{"formula": "wurtzite cadmium telluride", "case": "neutral missing Te atom (V_Te), periodic cell with 36 atoms", "xc": "PBE", "calculated widest gap near the Fermi level [eV]": 0.988, "calculated gap between filled and empty levels [eV]": 0.988, "experiment": "CdTe (P63mc): band gap = 1.47 eV (film, UV-Vis absorption)"}
{"formula": "CSi₂", "sg": "P3m1", "case": "neutral missing C atom (V_C) (site 2 of 2), Si-rich case, periodic cell with 24 atoms", "xc": "LDA", "remark": "doubtful: it includes the strain energy of another functional's geometry", "formation energy [eV]": 3.3}
{"formula": "RbF (rubidium fluoride)", "sg": "Fm-3m", "case": "(001) face, t_film = 10.9 Å", "xc": "HSE06@PBE", "calculated band gap [eV]": 6.8, "experiment": "bulk RbF (rock salt, Fm-3m): band gap = 10.3 eV (mostly low-temperature values)"}
{"formula": "ScInN₂", "sg": "P3m1", "case": "neutral native N interstitial (Nᵢ), 36-atom cell, chemical potentials of the pure elements", "xc": "MACE-MPA-0+D3(BJ) (machine-learned potential)", "formation energy [eV]": 1.7}
{"formula": "PtCu₂(11-20) slab", "sg": "P-3m1", "case": "t_film = 4.0 Å", "xc": "PBE", "density of states within about 0.2 eV of the Fermi level [states/eV per atom]": 0.852}
{"formula": "Al₂TeSe", "sg": "R3m", "case": "neutral missing Te atom (V_Te), periodic cell with 28 atoms", "xc": "HSE06@PBE", "calculated widest gap near the Fermi level [eV]": 1.320, "calculated gap between filled and empty levels [eV]": 1.320}
{"formula": "Zr₃TiO₈", "sg": "I-42m", "xc": "PBE", "calculated widest gap near the Fermi level [eV]": 3.390, "calculated gap between filled and empty levels [eV]": 3.390}
{"formula": "Si (silicon)", "case": "(001) face, H-terminated 15.0 Å slab", "xc": "HSE06@PBE", "calculated band gap [eV]": 1.6, "experiment": "bulk Si (adamantine, Fd-3m): band gap = 1.12 eV (300 K)"}
{"formula": "CoCuGa3", "sg": "P3m1", "xc": "SevenNet-0 (machine-learned potential)", "remark": "without LO-TO splitting", "highest zone-center phonon [cm-1]": 231}
{"formula": "Pb4SnS5", "sg": "C2/m", "xc": "MACE-MPA-0 (machine-learned potential)", "formation energy [eV/atom]": -0.5}
{"formula": "wurtzite magnesium telluride", "case": "neutral Li interstitial (Liᵢ), Te-rich case, periodic cell with 36 atoms", "xc": "PBE+D3(BJ)", "remark": "doubtful: it includes the strain energy of another functional's geometry", "formation energy [eV]": 0.7}
{"formula": "AsI₃ (arsenic triiodide)", "sg": "R-3", "xc": "LDA", "remark": "doubtful: it includes the strain energy of another functional's geometry", "formation energy [eV/atom]": -0.6, "experiment": "formation enthalpy = -57 kJ/mol (298 K)"}
{"formula": "hcp Co", "sg": "P63/mmc", "case": "(0001) surface, 11.9 Å film", "xc": "LDA", "remark": "doubtful: it includes the strain energy of another functional's geometry", "surface energy [J/m2]": 3.5, "experiment": "Co (β (HCP), P63/mmc): mean surface energy = 2.1 J/m²"}
{"formula": "Ge₃Si₅", "sg": "Amm2", "case": "neutral missing Si atom (V_Si) (site 2 of 4), periodic cell with 32 atoms", "xc": "PBEsol", "mean outward shift of the defect site's first shell of neighbours [Å]": -0.340, "largest shift of a host atom [Å]": 0.419}
{"formula": "Nb₂AsP", "sg": "Imm2", "xc": "SevenNet-0 (machine-learned potential)", "volume [Å³/atom]": 17}
{"formula": "kesterite-type CZTS", "case": "Mn atom occupying a Cu lattice site (Mn_Cu) (site 2 of 2), 12.5% Mn doping, -0.8% biaxial strain in the (001) plane", "xc": "PBEsol", "lattice constant a [Å]": 5.339, "lattice constant c [Å]": 11.01, "mean distance from the doped site to its 4 nearest neighbours [Å]": 2.337, "change in volume per atom [%]": 1.191}
{"formula": "GaVC₂", "sg": "R3m", "case": "Hf atom occupying a vanadium lattice site (Hf_V), on 1 of 7 sublattice sites", "xc": "PBE", "substitution energy [eV]": 0.0}
{"formula": "KNa2AsO4", "sg": "I-42m", "case": "(100) surface, 8.6 Å film", "xc": "r2SCAN", "surface energy [J/m2]": 0.6}
{"formula": "RuNiCu", "sg": "I4mm", "case": "(110) surface, 3.7 Å film", "xc": "r2SCAN", "work function [eV]": 4.9}
{"formula": "ScInO₃", "sg": "R32", "xc": "SevenNet-l3i5 (machine-learned potential)", "elastic constant C44 [GPa]": 65.43, "Poisson's ratio (Hill average)": 0.326, "longitudinal speed of sound in a polycrystal [km/s]": 6.752, "transverse speed of sound in a polycrystal [km/s]": 3.434, "elastic Debye temperature [K]": 492.0}
{"formula": "Zr₂TaC₃(001) slab", "sg": "I4/mmm", "case": "t_film = 20.6 Å", "xc": "PBE", "density of states within about 0.2 eV of the Fermi level [states/eV per atom]": 0.224}
{"formula": "α-cristobalite SiO2", "sg": "P43212", "xc": "r2SCAN", "volume [Å³/atom]": 14, "experiment": "volume = 14.27 Å³/atom (296 K, diffraction)"}
{"formula": "Ge2SeTe", "sg": "P21/m", "case": "sheet, 2 layers", "xc": "HSE06@PBE", "remark": "doubtful: the cells may differ in a second way, such as a distortion that only some of them made, so their differences needn't come from the stated change", "electron affinity [eV]": 3.7}
{"formula": "InGaAl₂O₆", "sg": "Cm", "xc": "PBEsol", "remark": "doubtful: the cell and its end members may not have kept one structure", "energy of mixing from GaAlO3 and InAlO3 in the Cm structure [meV/atom]": -26.76}